First-principles data

Task: estimate the GGA-PBEsol result for Pb4Ga4GeS12 (P-42_1c).
Answer: a-axis lattice constant 12.690 Å
In experiments on Pb4Ga4GeS12 (P-421c), a = 12.673, c = 6.128 Å (tetragonal).

Q: What does revPBE+D3 give for ZrPd (Cmcm)?
A: The a-axis lattice constant is 3.131 Å, the lattice parameter b is 10.310 Å and the c-axis lattice parameter is 4.470 Å.

Task: estimate the vdW-DF3-opt2 result for YPtSb (yttrium platinum antimonide) (F-43m).
Answer: a-axis lattice constant 6.574 Å
In the lab, it shows a = 6.532 Å (powder).

Q: What does optB88-vdW give for K2NiF4-type Ba2ZrS4?
A: The a-axis lattice constant is 4.972 Å and the c-axis lattice parameter is 15.783 Å.
In experiments on Ba2ZrS4 (I4/mmm), a = 4.854, c = 15.911 Å (single crystal, 100 K, single-crystal X-ray diffraction).

Q: What does HSE06+D3 give for Re2P (Pnma)?
A: The a-axis lattice constant is 5.461 Å, the lattice parameter b is 2.898 Å and the c-axis lattice parameter is 9.883 Å.
In the lab, it shows a = 5.54, b = 2.939, c = 10.04 Å (diffraction, on the paper's own axes).

Task: estimate the vdW-DF3-opt2 result for Bi6Cu3S10I (Pnma).
Answer: a-axis lattice constant 17.447 Å, lattice parameter b 3.993 Å and c-axis lattice parameter 27.279 Å
In the lab, Bi6Cu3S10I (Pnma) shows a = 17.476, b = 4.008, c = 27.391 Å (296 K, diffraction, on the paper's own axes).

Task: estimate the r2SCAN0 result for YbIn3 (Pm-3m).
Answer: a-axis lattice constant 4.628 Å
Experimentally, it has a = 4.616 Å (ordered Cu3Au type).

Task: estimate the vdW-DF-cx result for B31 rhodium monogermanide.
Answer: a-axis lattice constant 5.671 Å, lattice parameter b 3.268 Å and c-axis lattice parameter 6.440 Å
Experiment gives it a = 5.7, b = 3.25, c = 6.48 Å (diffraction, on the paper's own axes).

Q: What does rVV10 give for half-Heusler ErPdBi?
A: The a-axis lattice constant is 6.744 Å.
Experiment gives it a = 6.595 Å (300 K, powder X-ray diffraction).

Q: What does r2SCANh give for 3R-zirconium(II) chloride?
A: The a-axis lattice constant is 3.397 Å and the c-axis lattice parameter is 20.237 Å.
In experiments on it, a = 3.38 Å (3-layer polytype).

Task: estimate the r²SCAN result for β-lithium metagallate.
Answer: a-axis lattice constant 5.399 Å and c-axis lattice parameter 5.013 Å
Experimentally, it has a = 5.395, b = 6.367, c = 5.005 Å (diffraction, on the paper's own axes).

Q: What does LAK give for LuCoC2 (Amm2)?
A: The a-axis lattice constant is 3.400 Å, the lattice parameter b is 4.498 Å and the c-axis lattice parameter is 6.087 Å.
In experiments on it, a = 3.421, b = 4.488, c = 5.989 Å (295 K, powder X-ray diffraction, on the paper's own axes).

Task: estimate the r²SCAN result for Cs2In2(Te4O10)(TeO3)2 (P-1).
Answer: a-axis lattice constant 5.831 Å, lattice parameter b 7.849 Å, c-axis lattice parameter 11.349 Å, unit cell angle ∠(b, c) 79.27 degrees, β angle 89.44 degrees and γ 70.03 degrees

Task: estimate the r2SCAN+D3 result for rock-salt strontium monosulfide.
Answer: a-axis lattice constant 6.010 Å
Experiment gives it a = 6.019 Å.

Task: estimate the GGA-PBEsol result for BaHgSe2 (Pmc2_1).
Answer: a-axis lattice constant 4.361 Å, lattice parameter b 14.741 Å and c-axis lattice parameter 7.536 Å
Measurements on it find a = 4.358, b = 14.881, c = 7.59 Å (153 K, diffraction, on the paper's own axes).

Task: estimate the HSE06+D3 result for Pb2(VO)3(SeO3)5 (Pnma).
Answer: a-axis lattice constant 16.726 Å, lattice parameter b 10.651 Å and c-axis lattice parameter 8.966 Å
As measured, it has a = 17.013, b = 10.71, c = 9.059 Å (293 K, diffraction, on the paper's own axes).